DFT results

| crystal | symmetry | case | functional | a-axis length [Å] | cell parameter along the b axis [Å] | unit-cell edge length c [Å] | ρ [g cm⁻³] | average nearest-neighbor distance [Å] | shortest O–X distance (X in the first shell) [Å] | measured |
|---|---|---|---|---|---|---|---|---|---|---|
| orthorhombic tridymite (silica) | C2221, no. 20 | under 3 GPa pressure | DFT-HSE06 | 4.740 | 8.685 | 7.958 | 2.436 | 1.602 | 1.595 | SiO2 (C2221): a = 5.034, b = 8.755, c = 8.212 Å (diffraction, on the paper's own axes); SiO2 (α-tridymite, C2221) at ambient pressure: density 2.26 g/cm³ (natural mineral) |